First-principles data

DFT-PBEsol gives YScGa2O6 (P-3m1) a volume per atom of 11.6 Å³/atom.
DFT-PBE predicts that MnCoPd2 (Pmmm) has a volume per atom of 13.9 Å³/atom.
optB88-vdW gives rock-salt InAs (Fm-3m) a volume per atom of 23.9 Å³/atom. When InAs (F-43m) is measured, the volume is 27.79 Å³/atom (diffraction).
DFT-PBE gives Ta2Nb2TiC5 (Cm) (-2.4% biaxial strain in the (010) plane) a volume per atom of 10.7 Å³/atom.
r2SCAN+rVV10 predicts that Ca2N (R-3m) has a volume per atom of 23.8 Å³/atom. Measurements on it find a volume of 24.02 Å³/atom (298 K, diffraction).
DFT-PBE predicts that Y2Sc2AlIn3N8 (P2) (+1.5% [001] uniaxial strain) has a volume per atom of 12.7 Å³/atom.
DFT-PBEsol predicts that Pb2BiVO6 (Amm2) has a volume per atom of 16.7 Å³/atom. Experiment gives Pb2BiVO6 (Pc) a volume of 16.36 Å³/atom (diffraction).
r2SCAN+SOC gives CdHgSTe (P3m1) a volume per atom of 30.3 Å³/atom.
PET-MAD-S 1.6 (machine-learned potential) predicts that δ2-MoN (+1.2% [0001] uniaxial strain) has a volume per atom of 10.0 Å³/atom. Experiment gives unstrained MoN (P63mc) a volume of 10.01 Å³/atom (diffraction).
EAM (force field) gives Co5Pd (P-3m1) (-2.4% [1-100] uniaxial strain) a volume per atom of 11.8 Å³/atom.
DFT-PBE gives In3As2Sb (Cm) a volume per atom of 31.9 Å³/atom.
DFT-PBE predicts that Sc2Ta2GaAs (F222) (-0.8% biaxial strain in the (010) plane) has a volume per atom of 18.1 Å³/atom.
rev-vdW-DF2 predicts that SnCdTe2 (P-6m2) (4 GPa) has a volume per atom of 32.3 Å³/atom.
optB88-vdW predicts that V4CN3 (P3m1) has a volume per atom of 11.0 Å³/atom.
PBE+D3(BJ) predicts that BiPTe (P3m1) has a volume per atom of 26.8 Å³/atom.
DFT-r2SCAN gives Hf4TiC2N3 (R3m) (-0.75% [0001] uniaxial strain) a volume per atom of 11.5 Å³/atom.
DFT-PBEsol gives ScInGa2O6 (P-3m1) (biaxially strained by +1% in the (0001) plane) a volume per atom of 11.4 Å³/atom.
MACE-MPA-0 (machine-learned potential) predicts that Na2Mg5Sn3 (I4/mmm) (biaxially strained by +2.25% in the (001) plane) has a volume per atom of 26.6 Å³/atom.
SevenNet-0 (machine-learned potential) gives LiY3S3TeSe (P-6) a volume per atom of 37.6 Å³/atom.
MEAM (force field) gives NiCo3 (Pm-3m) a volume per atom of 11.0 Å³/atom.
DFT-PBE predicts that Ga4AlSb5 (R3m) has a volume per atom of 30.1 Å³/atom.
optB86b-vdW predicts that Y2Sc5AlN8 (C222) has a volume per atom of 11.9 Å³/atom.
PET-OMat-S+D3(BJ) (machine-learned potential) gives WMoS3Se (P3m1) a volume per atom of 18.1 Å³/atom.
PET-OMat-S (machine-learned potential) gives Cu2AlGaO4 (Imm2) a volume per atom of 10.8 Å³/atom.
EAM (force field) predicts that NiCuAl (P3m1) (remark: doubtful: it relaxed to a cell whose proportions differ from the given one's by over 8%) has a volume per atom of 13.1 Å³/atom.
MACE-MPA-0 (machine-learned potential) gives Fe5Co2Pd3 (P4/mmm) a volume per atom of 13.1 Å³/atom.
DFT-PBEsol predicts that Ni2AuAg (Pmm2) (-1% [100] uniaxial strain) has a volume per atom of 13.8 Å³/atom.
DFT-PBE predicts that Fe2Pt2Co3 (I4/mmm) (biaxially strained by +1.5% in the (100) plane) has a volume per atom of 13.0 Å³/atom.
MACE-MPA-0+D3(BJ) (machine-learned potential) gives Na2S (Pnma) a volume per atom of 20.4 Å³/atom. Experiment gives Na2S (Fm-3m) a volume of 23.39 Å³/atom (diffraction).
DFT-PBE predicts that SnWO5 (Pmn21) has a volume per atom of 14.5 Å³/atom.
SevenNet-0 (machine-learned potential) predicts that Pt6GeSi (P4/mmm) (at 1.5 GPa) has a volume per atom of 15.2 Å³/atom.
PET-MAD-S 1.6 (machine-learned potential) predicts that MoW5 (Cmmm) (3 GPa) has a volume per atom of 15.7 Å³/atom.